## 2H-tantalum disulfide
LDA+SOC results
volume: 18.5 Å³ per atom
experimental value: volume 19.18 Å³/atom (diffraction)

## LaCu3As2 [P-3m1]
OFR2 results
remark: doubtful: it includes the strain energy of another functional's geometry
formation energy: -0.57 eV per atom

## trigonal indium gallium aluminum nitride (InGa2Al3N6) [P3m1, #156], -1.5% biaxial strain in the (0001) plane
DFT (PBEsol) results
volume: 11.3 Å³ per atom

## monoclinic CH7P7O4 [Pc, #7]
HISS results
theoretical smallest direct gap: 2.641 eV
hole mass (harmonic mean over directions): 1.524 m_e